compound  space group  system  theory  remark  maximum zone-center phonon frequency (no LO-TO splitting) [cm-1]  experimental value
tetragonal O₄PY  -  -  GGA-PBEsol  without LO-TO splitting  1031  highest zone-centre phonon = 1056 cm⁻¹ (295 K, micro-Raman)
Ruddlesden-Popper Ba₂O₄Sn  I4/mmm  biaxial ε∥ = -3.6%, (001) plane  rigid-ion Morse (force field)  without LO-TO splitting  821  -